Calculated properties

Co2Pd (No. 139) / DFT (PBE) / calculated density 9.936 g cm⁻³ / mean nearest-neighbor separation 2.495 angstrom / length of lattice vector a 2.649 angstrom / c 10.68 angstrom / mean distance between the palladium site and the 12 closest atoms 2.664 angstrom
hcp Hf, -1.5% isotropic strain within the (10-10) plane / r2SCAN meta-GGA / atomic volume 21.8 Å³/atom; vs measured: unstrained Hf (P63/mmc): volume 22.38 Å³/atom (diffraction)
GeScSbTe4 (No. 119) / PW91 / atomic volume 31.0 Å³/atom
15R-SiC, +1.5% equibiaxial strain in (0001), other strain components zero / BLYP / mh* (harmonic average over directions) 0.522 m₀; vs measured: unstrained SiC (6H, P63mc): hole mass 1 m_e
ordered Sc0.5Al0.5N (No. 156) / DFT (PBE) / electron effective mass 0.30 m₀
CuTaS3 (Pnma), +2.4% biaxial strain in the (001) plane / PET-OMat-S+D3(BJ) (machine-learned potential) / atomic volume 19.4 Å³/atom; vs measured: unstrained CuTaS3 (Pnma): volume 19.80 Å³/atom (diffraction)
Ba2RuTaO6 (No. 123), +2% isotropic strain within the (001) plane / SCAN / calculated band gap 0.00 eV
Se (P3121), -2.4% biaxial strain in the (0001) plane, other dimensions held / PBE+D3(BJ) / calculated minimum direct energy gap 0.370 eV; vs measured: unstrained Se (P3221): smallest direct gap 1.95 eV (at an unstated temperature)
o-HfO2 (No. 29) / WC (remark: doubtful: it includes the strain energy of another functional's geometry) / relative energy vs. the P21/c polymorph 19.01 meV per atom
RuCo2PdSi8 (No. 47), at 16 gigapascals / PET-OMat-S (machine-learned potential) / atomic volume 13.0 Å³/atom
LiCuS (No. 194), +3% isotropic strain within the (0001) plane / HSE06 hybrid DFT / calculated minimum direct energy gap 1.572 eV
K2TaNbO6 (No. 160), +4.5% equibiaxial strain in (0001), other strain components zero / DFT (PBE) / mean nearest-neighbor separation 2.083 angstrom / shortest O–neighbor distance in the first coordination shell 1.897 angstrom / maximum distance from O to its first-shell neighbors 2.284 angstrom
PbSi3C4 (P3m1), +1.5% uniaxial strain along [11-20] / MACE-MPA-0 (machine-learned potential) (remark: without LO-TO splitting) / highest optical phonon frequency at Γ 782 cm⁻¹
GaSc2N3 (P-3m1) / HSE06 hybrid DFT / calculated band gap 1.92 eV
SnGe3Br8 (P-6m2) / rev-vdW-DF2 / electron effective mass 1.10 m₀
MgAl2TiO6 (R-3) / DFT (PBEsol) / calculated density 3.717 g cm⁻³ / mean nearest-neighbor separation 1.874 angstrom / length of lattice vector a 4.976 angstrom / c 13.88 angstrom / mean distance between the aluminum site and the 3 closest atoms 1.838 angstrom